| Crystal | Space group | System | Method | Remark | Work function [eV] | lab value |
|---|---|---|---|---|---|---|
| Co(111) slab | Fm-3m, no. 225 | 8.1 Å film | GGA-PBE | - | 4.96 | Co (fcc, Fm-3m): work function 5 eV |
| Ni2In3(0001) slab | P-3m1, no. 164 | 15.9 Å film | GGA-PBEsol | - | 4.27 | - |
| HfRh3 | Pm-3m | (111) surface, 9.1 Å film | AM05 | - | 4.34 | - |
| HfTaSn2S8 | P2/m, no. 10 | isolated sheet, 1 layer | rev-vdW-DF2 | - | 6.03 | - |
| Sc2CN(110) slab | P4/mmm, no. 123 | 9.2 Å film | GGA-PBEsol | - | 4.20 | - |
| rock-salt TaC(110) slab | - | 11.0 Å film | RPBE | - | 3.89 | TaC (Fm-3m): work function 3.93 eV (298 K) |
| HfCoNiSi2(010) slab | C2/m, no. 12 | 3.7 Å film | GGA-PBEsol | - | 4.71 | - |
| rutile-type VF2(001) slab | - | 6.5 Å film | GGA-PBEsol | - | 2.43 | - |
| NbP(110) slab | I41md, no. 109 | 5.9 Å film | GGA-PBE | - | 3.66 | - |
| Ti4AgCu | P4/mmm | (110) surface, 6.2 Å film | GGA-PBEsol | - | 3.99 | - |
| TaNbC(11-20) slab | P3m1, no. 156 | 7.8 Å film | GGA-PBE | - | 3.55 | - |
| PtPdSi(010) slab | C2/m, no. 12 | 5.9 Å film | r²SCAN | - | 4.86 | - |
| ScTaGe4(110) slab | F222, no. 22 | 6.7 Å film | LDA | - | 4.63 | - |
| Ru2GeSi | P21 | (100) surface, 14.3 Å film | GGA-PBEsol | - | 4.66 | - |
| Pt2Mo-type VNi2(100) slab | - | 3.7 Å film | LDA | - | 4.71 | - |
| MgMnZn2Cl8 | - | Cu(Zn) defect in a sheet, 1 in 6 | GGA-PBEsol | - | 6.39 | - |
| Ta2WSi6(001) slab | C222, no. 21 | 13.0 Å film | r²SCAN | - | 3.97 | - |
| CoAl6 | I4/mmm | (100) surface, 5.6 Å film | GGA-PBEsol | - | 4.21 | - |
| NiFe | - | (110) film, about 10 Å thick | GGA-PBEsol | - | 4.72 | - |
| V2AlC MAX phase(11-20) slab | - | 4.3 Å film | r²SCAN | - | 4.20 | - |
| SrMn2As2(11-20) slab | P-3m1, no. 164 | 7.9 Å film | GGA-PBEsol | not the ground state | 3.40 | - |
| InSb(100) slab | Imm2, no. 44 | 11.2 Å film | GGA-PBE | - | 4.15 | InSb (F-43m): work function 4.77 eV (300 K, photoelectric emission) |
| TaS2 | R-3m, no. 166 | isolated sheet, 2 layers | LDA | - | 5.36 | TaS2 (P63/mmc): work function 5.6 eV |
| rock-salt InSe(110) slab | - | 6.3 Å film | PW91 | - | 4.57 | InSe (R3m): work function 4.5 eV ((001) face, XPS secondary-electron cutoff) |